First-principles data

rock-salt InP in Fm-3m was studied in DFT-HSE06, where its average volume per atom equals 20.6 Å³ per atom. In experiments on InP (F-43m), the volume is 25.41 Å³/atom (diffraction).